{"formula": "LuScB₂O₆", "sg": "R-3, no. 148", "xc": "GGA-PBEsol", "lowest optical phonon at the zone centre (negative if imaginary) [cm⁻¹]": 123.0}
{"formula": "NaPt₂S₃", "sg": "R-3m, no. 166", "xc": "r2SCAN0", "calculated band gap [eV]": 2.80}
{"formula": "Hf₂MoPd", "sg": "Fm-3m, no. 225", "xc": "r²SCAN", "calculated band gap [eV]": 0.00}
{"formula": "SrZrF6", "sg": "Fm-3m", "xc": "GGA-PBEsol", "remark": "without LO-TO splitting", "highest zone-center phonon [cm-1]": 611}
{"formula": "MoZn", "sg": "P2₁/m, no. 11", "xc": "HSE06", "density of states within about 0.2 eV of the Fermi level [states/eV per atom]": 0.320, "mean Fermi velocity [10⁵ m/s]": 4.894}
{"formula": "LaIrBiO₆", "sg": "P312, no. 149", "xc": "optB88-vdW", "calculated band gap [eV]": 0.00}
{"formula": "Li₃PSSe₃", "sg": "Cm, no. 8", "xc": "r²SCAN", "remark": "without LO-TO splitting", "highest zone-center phonon [cm-1]": 512}
{"formula": "WAu4", "sg": "R-3m", "xc": "HSE06", "formation energy [eV/atom]": 0.24}
{"formula": "HfTiNi₆", "sg": "P-6m2, no. 187", "xc": "r²SCAN", "remark": "doubtful: the average over energy may be far from the value at the Fermi level itself, and can even change the other way", "density of states within about 0.2 eV of the Fermi level [states/eV per atom]": 0.280}
{"formula": "GeSb₃", "sg": "R-3m, no. 166", "xc": "optB86b-vdW", "density of states within about 0.2 eV of the Fermi level [states/eV per atom]": 0.414}
{"formula": "SnGeSi₂O₈", "sg": "Immm, no. 71", "xc": "HSE06", "electron effective mass [m_e]": 0.33}
{"formula": "VCrIr₃Co₃", "sg": "P-6m2, no. 187", "xc": "MACE-MPA-0 (machine-learned potential)", "volume [Å³/atom]": 12.6}
{"formula": "MgSe", "sg": "R3m, no. 160", "xc": "r²SCAN", "lowest optical phonon at the zone centre (negative if imaginary) [cm⁻¹]": 44.89, "mean electronic relative permittivity": 4.238, "long-wavelength refractive index (mean over directions)": 2.059, "birefringence (extraordinary less ordinary index)": 0.011, "experiment": "MgSe (phase not stated): refractive index = 2.42 (at 589 nm); MgSe (rock salt, Fm-3m): electronic permittivity = 5.9"}
{"formula": "BeZnS₂", "sg": "I-42d, no. 122", "xc": "GGA-PBEsol", "formation energy [eV/atom]": -0.95}
{"formula": "Sc₆O", "sg": "P-31m, no. 162", "xc": "SevenNet-l3i5 (machine-learned potential)", "shear modulus (Hill average) [GPa]": 41.48, "Young's modulus (Hill average) [GPa]": 113.0, "elastic constant C11 [GPa]": 199.4, "elastic constant C12 [GPa]": 112.7, "elastic constant C13 [GPa]": 107.1, "elastic constant C33 [GPa]": 183.1}
{"formula": "Zn6MgS6Se", "sg": "R3m", "xc": "GGA-PBEsol", "elastic constant C33 [GPa]": 132.6, "elastic constant C44 [GPa]": 22.67, "Poisson's ratio (Hill average)": 0.324, "longitudinal speed of sound in a polycrystal [km/s]": 5.241, "transverse speed of sound in a polycrystal [km/s]": 2.675, "elastic Debye temperature [K]": 328.1}
{"formula": "B19 TiPd", "sg": "Pmma, no. 51", "case": "+2.25% shear, axes [001] and [100]", "xc": "HSE06", "density of states within about 0.2 eV of the Fermi level [states/eV per atom]": 0.773, "mean Fermi velocity [10⁵ m/s]": 3.884, "energy relative to the unstrained cell [meV/atom]": 0.795, "shear stress [GPa]": 0.788}
{"formula": "CaLaPTe", "sg": "R3m", "xc": "r²SCAN", "remark": "without LO-TO splitting", "highest zone-center phonon [cm-1]": 236}
{"formula": "NiC2N2SeS", "sg": "Cm", "case": "-1.5% uniaxial strain along [010]", "xc": "PBEsol+DMFT", "largest lasting moment of a d shell in the paramagnet [μB]": 1.745, "largest instantaneous moment of a d shell [μB]": 1.833}
{"formula": "Mg₃CdO₄", "sg": "Cmmm, no. 65", "xc": "SG4", "volume [Å³/atom]": 10.4}
{"formula": "In4Al2PN5", "sg": "P3m1", "xc": "r2SCAN+rVV10", "volume [Å³/atom]": 15.1}
{"formula": "Ca₄La₄IrRu", "sg": "I4/mmm, no. 139", "case": "(001) plane strained biaxially by +1%", "xc": "r²SCAN", "volume [Å³/atom]": 37.0}
{"formula": "GaPOSeS₂", "sg": "P1, no. 1", "xc": "LDA", "volume [Å³/atom]": 20.3}
{"formula": "Ba₂ScAuO₆", "sg": "Fm-3m, no. 225", "xc": "GGA-PBEsol", "elastic constant C44 [GPa]": 82.72, "Poisson's ratio (Hill average)": 0.258, "longitudinal speed of sound in a polycrystal [km/s]": 5.958, "transverse speed of sound in a polycrystal [km/s]": 3.403, "elastic Debye temperature [K]": 473.4}
{"formula": "LaPtAs", "sg": "I4₁md, no. 109", "case": "under biaxial strain of +3% in the (110) plane, other dimensions fixed", "xc": "SevenNet-0 (machine-learned potential)", "remark": "without LO-TO splitting", "highest zone-center phonon [cm-1]": 152}
{"formula": "TeSe3O8", "sg": "Pm", "xc": "r2SCAN+D3(BJ)", "mean distance from Se to its 3 nearest neighbours [Å]": 1.742, "mean distance from Te to its 3 nearest neighbours [Å]": 1.919}
{"formula": "Hf₃Sn", "sg": "Pm-3m, no. 221", "case": "same cell size and shape as Ti₃Sn", "xc": "HSE06", "calculated band gap [eV]": 0.00}
{"formula": "Zr₂V₃Al", "sg": "R-3m, no. 166", "xc": "LDA+SOC", "remark": "doubtful: it includes the strain energy of another functional's geometry", "formation energy [eV/atom]": -0.09}
{"formula": "Mg5S2Te3", "sg": "I-4m2", "xc": "r²SCAN", "volume [Å³/atom]": 28.8}
{"formula": "fergusonite LaNbO₄", "sg": "C2/c, no. 15", "case": "-1.6% strain applied along the [001] axis", "xc": "WC", "volume [Å³/atom]": 13.6, "experiment": "unstrained LaNbO4 (C2/c): volume = 13.85 Å³/atom (diffraction)"}
{"formula": "Ge₅Si₂C", "sg": "Cmm2, no. 35", "case": "P = 12 GPa", "xc": "r²SCAN", "density of states within about 0.2 eV of the Fermi level [states/eV per atom]": 0.036}
{"formula": "RbKZnO₂", "sg": "I4mm, no. 107", "xc": "SevenNet-l3i5 (machine-learned potential)", "formation energy [eV/atom]": -1.28}